Volume: calculated and measured

β1-NiZn. Calculations give 12.1 Å³/atom with MACE-MPA-0 (machine-learned potential), 12.12 Å³/atom with optB88-vdW, 12.07 Å³/atom with SevenNet-l3i5 (machine-learned potential), 12.07 Å³/atom with DFT-PBE, 11.28 Å³/atom with DFT-PBEsol, 11.53 Å³/atom with WC, 11.49 Å³/atom with PET-MAD-S 1.6 (machine-learned potential) and 11.01 Å³/atom with DFT (LDA). In the lab it is 12.19 Å³/atom (diffraction).

YbZn2P2 (P-3m1). Calculations give 18.82 Å³/atom with mBEEF, 17.83 Å³/atom with DFT-PBEsol, 18.43 Å³/atom with DFT-r2SCAN, 18.96 Å³/atom with MACE-MPA-0 (machine-learned potential) and 19.21 Å³/atom with DFT-HSE06. Experiment gives 19.02 Å³/atom (diffraction).

Ti5RhSb2 (I4/mcm). Calculations give 17.32 Å³/atom with DFT-PBEsol, 17.88 Å³/atom with DFT-r2SCAN, 17.81 Å³/atom with PET-MAD-S 1.6 (machine-learned potential) and 17.7 Å³/atom with r²SCAN+rVV10. Experiment gives 18.26 Å³/atom (diffraction).

Y2MoO6 (C2/c). Calculations give 12.74 Å³/atom with r²SCAN+U, 12.72 Å³/atom with DFT-HSE06, 12.59 Å³/atom with r²SCAN+U+rVV10, 12.75 Å³/atom with DFT-r2SCAN and 12.56 Å³/atom with r²SCAN0. Experiment gives 12.70 Å³/atom (diffraction).

Al2O3 (C2/m). Calculations give 10.11 Å³/atom with DFT-r2SCAN and 8.82 Å³/atom with r²SCAN+U. Measurements give 9.37 Å³/atom (diffraction).

Lu2Ru3Si5 (P4/mnc). Calculations give 15.54 Å³/atom with DFT-r2SCAN. Experiment gives 15.69 Å³/atom (diffraction).

C6H3B3F9K3 (P-1). Calculations give 12.61 Å³/atom with r²SCAN+rVV10. In the lab it is 13.35 Å³/atom (173 K, diffraction).

Nd2MoTe4O14 (P-1). Calculations give 15.64 Å³/atom with r²SCAN+rVV10 and 16.12 Å³/atom with DFT-r2SCAN. Experiment gives 15.83 Å³/atom (293 K, diffraction).